Computed values

Q: What does HSE06 give for LiSb3O4Cl2 (space group Amm2) (+3% biaxial strain in the (100) plane, other dimensions held) (remark: without LO-TO splitting)?
A: The highest phonon wavenumber at q = 0 (without LO–TO splitting) is 584 cm-1.

Q: What does PBEsol give for Be3Cd3Se4Te2 (space group P3m1) (remark: without LO-TO splitting)?
A: The highest phonon wavenumber at q = 0 (without LO–TO splitting) is 539 cm-1.

Task: estimate the optB86b-vdW result for AlLu (space group Pm-3m) (under uniaxial strain of +1.6% in the [001] direction) (remark: without LO-TO splitting).
Answer: highest phonon wavenumber at q = 0 (without LO–TO splitting) 234 cm-1

Q: What does SevenNet-l3i5 (machine-learned potential) give for Mn2CaAs2 (space group P-3m1) (+3% isotropic strain within the (0001) plane) (remark: not the ground state; without LO-TO splitting)?
A: The highest phonon wavenumber at q = 0 (without LO–TO splitting) is 236 cm-1.

Q: What does PBEsol give for CoAs2O6 (space group P-31m) (remark: not the ground state; without LO-TO splitting)?
A: The highest phonon wavenumber at q = 0 (without LO–TO splitting) is 684 cm-1.

Task: estimate the PBEsol result for Ru2MoW (space group Pmmm) (remark: without LO-TO splitting).
Answer: highest phonon wavenumber at q = 0 (without LO–TO splitting) 228 cm-1

Q: What does PBEsol give for In4PAs3 (space group Pm) (remark: without LO-TO splitting)?
A: The highest phonon wavenumber at q = 0 (without LO–TO splitting) is 302 cm-1.

Experimentally, CsAgC2 (P42/mmc) has a highest zone-centre phonon of 1965 cm⁻¹ (powder, Raman).
Q: What does PBEsol give for CsAgC2 (space group P42/mmc) (remark: without LO-TO splitting)?
A: The highest phonon wavenumber at q = 0 (without LO–TO splitting) is 1983 cm-1.

Q: What does PBEsol give for L10 PtCo (under uniaxial strain of +2% in the [001] direction) (remark: without LO-TO splitting)?
A: The highest phonon wavenumber at q = 0 (without LO–TO splitting) is 216 cm-1.

Task: estimate the GFN1-xTB (tight binding) result for Ga5P2As3 (space group C2) (remark: without LO-TO splitting).
Answer: highest phonon wavenumber at q = 0 (without LO–TO splitting) 317 cm-1

Q: What does SevenNet-l3i5 (machine-learned potential) give for RuNi2Al3 (space group P-3m1) (remark: without LO-TO splitting)?
A: The highest phonon wavenumber at q = 0 (without LO–TO splitting) is 323 cm-1.

Task: estimate the PET-OMAD-S (machine-learned potential) result for TaBa2ScO6 (space group Amm2) (remark: doubtful; without LO-TO splitting).
Answer: highest phonon wavenumber at q = 0 (without LO–TO splitting) 733 cm-1

Q: What does optPBE-vdW give for GaAlB2Sb4 (space group Pmm2) (+3% biaxial strain in the (001) plane) (remark: without LO-TO splitting)?
A: The highest phonon wavenumber at q = 0 (without LO–TO splitting) is 470 cm-1.

Task: estimate the HSE06 result for Al2PdV (space group P4/mmm) (remark: without LO-TO splitting).
Answer: highest phonon wavenumber at q = 0 (without LO–TO splitting) 368 cm-1

Q: What does PBEsol give for Cu2CoLa (space group R3m) (remark: without LO-TO splitting)?
A: The highest phonon wavenumber at q = 0 (without LO–TO splitting) is 258 cm-1.

Q: What does HSE06 give for BeAg2GeS4 (space group I-42m) (on the lattice of BeAg2SnS4) (remark: without LO-TO splitting)?
A: The highest phonon wavenumber at q = 0 (without LO–TO splitting) is 501 cm-1.